Simulation summary

1. Sb$_8$Te$_9$ (space group R-3m), +1% uniaxial strain parallel to [11-20]: revPBE+D3(BJ) average volume per atom 30.8 Å³/atom [observed: unstrained Sb8Te9 (R-3m): volume 31.85 Å³/atom (293 K, diffraction)]